HSE06 hybrid DFT run on LiGeSeS (P-1) finished: cell volume per atom = 22.6 Å³ per atom
r2SCAN meta-GGA run on CsGa2Ta8Te8 (P4/m) finished: cell volume per atom = 28.4 Å³ per atom
r2SCAN+rVV10 run on Li2CaS2 (P-3m1) finished: cell volume per atom = 18.3 Å³ per atom
r2SCAN+rVV10 run on SrBeSi (P6_3/mmc) finished: cell volume per atom = 21.5 Å³ per atom
r2SCAN meta-GGA run on Tl6WO12 (R-3) finished: cell volume per atom = 13.7 Å³ per atom
r2SCAN meta-GGA run on IrBe (Pm-3m) finished: cell volume per atom = 10.8 Å³ per atom
r2SCAN meta-GGA run on Ta7Nb12N20 (R-3m) finished: cell volume per atom = 10.8 Å³ per atom
r2SCAN meta-GGA run on CsB4C2N3 (C2/c) finished: cell volume per atom = 15.4 Å³ per atom
r2SCAN meta-GGA run on Li3InN2 (Ia-3) finished: cell volume per atom = 10.7 Å³ per atom
r2SCAN+rVV10 run on NaLuP2S6 (C2) finished: cell volume per atom = 23.0 Å³ per atom [experiment: NaLuP2S6 (P-1): volume 21.83 Å³/atom (298 K, diffraction)]
r2SCANh run on BaHgSe2 (Pca21) finished: cell volume per atom = 32.5 Å³ per atom [experiment: BaHgSe2 (Pmc21): volume 30.76 Å³/atom (153 K, diffraction)]
r2SCAN meta-GGA run on LiAg3O4 (P-43n) finished: cell volume per atom = 12.1 Å³ per atom
r2SCAN+rVV10 run on CdIn2GeP4 (I-42m) finished: cell volume per atom = 23.8 Å³ per atom
r2SCAN meta-GGA run on Ba4CaGe2Bi (I4/mcm) finished: cell volume per atom = 38.4 Å³ per atom
r2SCAN+U run on MnRh2O4 (Fd-3m) finished: cell volume per atom = 11.5 Å³ per atom
r2SCAN+rVV10 run on GdAg8Hg15BeB7Se32 (P2) finished: cell volume per atom = 23.7 Å³ per atom